Calculated properties

AgCl<sub>6</sub>Cs<sub>2</sub>Y in Fm-3m, window: 100 400; PBEsol; frequency of the most intense Raman mode in the 100–400 cm⁻¹ range: 295 cm-1; Raman scattering efficiency of the strongest peak in the 100–400 cm⁻¹ range: 109.3 10⁻⁹ per cm and steradian; total Raman scattering efficiency in the 100–400 cm⁻¹ range (excluding LO modes): 177.8 10⁻⁹ per cm and steradian; integrated intensity of the strongest Raman peak between 100 and 400 cm⁻¹ relative to the total above 50 cm⁻¹ (LO modes excluded): 61 %; maximum phonon frequency ω<sub>max</sub> at the Gamma point (no NAC): 295 cm-1
elpasolite cesium sodium yttrium chloride, window: 100 400; r2SCAN; frequency of the most intense Raman mode in the 100–400 cm⁻¹ range: 122 cm-1; Raman scattering efficiency of the strongest peak in the 100–400 cm⁻¹ range: 87.5 10⁻⁹ per cm and steradian; total Raman scattering efficiency in the 100–400 cm⁻¹ range (excluding LO modes): 115.4 10⁻⁹ per cm and steradian; fraction of the full spectrum's integrated Raman intensity due to the strongest line from 100 to 400 cm⁻¹: 76 %; maximum phonon frequency ω<sub>max</sub> at the Gamma point (no NAC): 286 cm-1; vs experiment: highest zone-centre phonon 285 cm⁻¹ (Raman spectroscopy)